DFT results

AlSb, -3.6% biaxial (001) strain at constant perpendicular cell length / GW (G₀W₀@PBE) / calculated Eg (direct) 2.577 eV [measured: unstrained AlSb (zincblende, F-43m): smallest direct gap = 2.32 eV (77 K, optical)]
O10SbTa3 in Pm, monoclinic, +0.75% uniaxial deformation along [010] / HSE06@PBE / calculated Eg (direct) 3.021 eV
GeSi3O8 in Cmmm, +1% biaxial strain in the (001) plane / DFT (LDA) / calculated Eg (direct) 3.692 eV
AsGa3Sb2 in Imm2, orthorhombic / PBE+SOC (remark: doubtful: the gap is so narrow that the bands may be crossed or inverted) / calculated Eg (direct) 0.051 eV
hexagonal BN, shear strain of +1.12% between the [1-100] and [11-20] directions / PBE0@PBE / calculated Eg (direct) 5.555 eV [measured: BN (hexagonal layered, P63/mmc): smallest direct gap = 6.36 eV (film, 300 K, photocurrent excitation spectroscopy)]
Ga2InN6Sc3 in P3m1, trigonal, -3.6% biaxial (0001) strain at constant perpendicular cell length / DFT (LDA) / calculated Eg (direct) 1.237 eV
Pb2SnHf3O9 in P4/mmm / mBJ / calculated Eg (direct) 3.106 eV
SnSSe, sheet, +0.8% biaxial strain in its plane / hybrid DFT (HSE06) / calculated Eg (direct) 2.224 eV
MgO6Sn2Te in Fm-3m, cubic / HSEsol / calculated Eg (direct) 3.179 eV
K2TaNbO6 in Pm / PBE0@PBE / calculated Eg (direct) 4.727 eV
polar orthorhombic HfO2 in Pca2_1, orthorhombic, shear strain of +3% between the [100] and [010] directions / PBE0@PBE / calculated Eg (direct) 7.271 eV [measured: unstrained HfO2 (phase not stated): smallest direct gap = 5.9 eV]
BiSb3Se6, sheet / HSE06@PBE / calculated Eg (direct) 1.301 eV
MgO8W2Zn in P2, monoclinic, at 4 gigapascals / DFT-PBE / calculated Eg (direct) 3.156 eV
OTeZr in F-43m, cubic / GW (G₀W₀@PBE) / calculated Eg (direct) 0.982 eV
GeYSbS4 in I-4m2 / DFT (LDA) / calculated Eg (direct) 0.314 eV
AlGaLi2O4 in C2/m, monoclinic, +1% equibiaxial strain in (001) / PBE+D3 / calculated Eg (direct) 4.778 eV
ScCdInO4 in R3m, at 5 GPa / hybrid DFT (HSE06) / calculated Eg (direct) 2.829 eV
HfSiO4 in Cmmm / DFT (r2SCAN) / calculated Eg (direct) 2.448 eV
PdTe2, ultrathin sheet, both in-plane lattice constants changed by +2% / WC / calculated Eg (direct) 1.248 eV
baddeleyite-type O2Ti in P2_1/c, monoclinic / DFT-PBEsol / calculated Eg (direct) 2.357 eV [measured: O2Ti (anatase, I41/amd): smallest direct gap = 3.5 eV]
NaBiF4 in R-3m / HSE06@PBE / calculated Eg (direct) 6.056 eV
S4Se4Sn3Ti in Cm, monoclinic, uniaxial [100] strain of +3%, laterally clamped / hybrid DFT (HSE06) / calculated Eg (direct) 0.832 eV
Ga3AlP4 in Pmm2, -1% uniaxial strain along [001] / HSE06@PBE / calculated Eg (direct) 2.240 eV
HfO6Pb2Ti in I4/m, tetragonal, +1.6% equibiaxial strain in (001) / hybrid DFT (HSE06) / calculated Eg (direct) 3.638 eV